DFT results

1. Sr3Mg2As2Te2 in R-3m, #166: r²SCAN+rVV10 computed band gap 1.73 eV
2. ScFe2Co4Pt9 in P4/mmm, #123, (112) face: r2SCAN surface energy per unit area 2.07 J m⁻²
3. ZnRe2N4 in Imm2, #44: r2SCAN E_form -0.08 eV/atom
4. L10 FeNi: r2SCAN highest magnetic moment on any atom 2.95 μB, magnetization 1.85 T, magnitude of the spin polarization at the Fermi level 55 %, FM stabilisation energy against the most favourable competing order 137 meV per magnetic atom [measured: Fe0.5Ni0.5 (alloy, Fm-3m): ordered moment = 2.6 μB (for Fe, neutron diffraction and magnetometry); FeNi (fcc, Fm-3m): saturation magnetisation = 1.6 T]
5. LaP3N6 in Pa-3: r2SCAN volume per atom 12.8 A^3/atom
6. BaGeN2 in Cmce, #64: PBEsol E_form -0.64 eV/atom
7. GaAl3As2P2 in C2, Si on P's site: r²SCAN, against HSE06's band edges acceptor level above the VBM 0.26 eV, depth of the defect's deepest level from the nearer band edge 0.26 eV, acceptor PL peak energy 1.78 eV, classical capture barrier 6.76 eV
8. Ca3ZnO in Pm-3m: PBEsol volume per atom 21.6 A^3/atom
9. Th2O2S in P-3m1, (10-12) surface: r2SCAN work function φ 2.96 eV
10. Ga7Se10 in R32, #155: the study of doping limits (r²SCAN+rVV10, against HSE06's band edges) E_C − E_F at the n-type doping limit 0.53 eV
11. NaHf8Cu4Si8As4Te2Se2Cl in P4/nmm, #129: r²SCAN+rVV10 elongation of the Wulff shape 1, Wulff area ratio A_{hkl}/A_total for the dominant form 78 %, Wulff-averaged surface energy 0.56 J m⁻²
12. Cs2PbSnBr2Cl4 in P21/m, #11: r²SCAN+rVV10 net spin moment 0.00 Bohr magnetons per atom
13. Yb2Pa2O7 in Fd-3m, #227: r2SCAN (remark: the magnetic order is undecided) highest magnetic moment on any atom 0.52 μB, magnetization 0.15 T, magnitude of the spin polarization at the Fermi level 100 %, FM stabilisation energy against the most favourable competing order 2 meV per magnetic atom
14. LaPaO4 in I41/amd: HSE06 computed direct gap E_g^dir 4.58 eV
15. Ba24AuZr5O36 in P-1, #2: r²SCAN0 (remark: the magnetic order is undecided) net spin moment 0.02 Bohr magnetons per atom
16. Lu3Pd in Pnma, #62, (010) face: r²SCAN+rVV10 surface energy per unit area 1.42 J m⁻²
17. Eu2Mo3O12 in C2/c: r²SCAN+U bulk modulus K 72 GPa
18. ZrCoNi4 in F-43m, #216: r2SCAN net spin moment 0.44 Bohr magnetons per atom
19. CoPt3Sn4 in Cmce: r2SCAN E_form -0.41 eV/atom
20. VW2Ni4Pt2 in Immm, #71: r2SCAN computed band gap 0.00 eV
21. Sr2IrZn in R3m, #160: r²SCAN+rVV10 bulk modulus K 28 GPa
22. Lu2Ni2O7 in Fd-3m, #227: r²SCAN+U volume per atom 10.3 A^3/atom
23. Ba2Sc2O5 in P4/mmm, (102) surface: r2SCAN valence band maximum below the vacuum level 4.60 eV
24. SmCu(CN2)2 in R-3m, #166: HSE06 (remark: 4f levels left out) computed direct gap E_g^dir 3.06 eV, bandgap calculated with spin–orbit coupling (SOC) 2.87 eV
25. Nb2TlC in R-3m: r2SCAN volume per atom 16.6 A^3/atom
26. CsTa9W4GaBi4 in Pmmm: r2SCAN net spin moment 0.00 Bohr magnetons per atom
27. Zn3TeSe2 in P3m1, #156: r2SCAN volumetric mass density 5.41 g/cm3, formation energy with respect to competing phases 26 meV per atom, cohesive energy 2.69 eV/atom
28. ordered ScHf0.75Zr0.25Fe4 in R3m, #160: r2SCAN E_form -0.22 eV/atom
29. lanthanum beryllate in C2/c, #15: PBEsol ΔSCF, scaled to measurement predicted lowest Ce³⁺ 4f → 5d excitation energy 3.61 eV
30. Cs4PtSn9 in I4mm, #107: PBEsol E_form -0.29 eV/atom
31. Hf2NbC3 in P63/mmc, #194: r2SCAN G 170 GPa, elastic modulus (E) 419 GPa
32. Hf4GaPb2N2 in P-6m2, #187: r2SCAN volume per atom 19.1 A^3/atom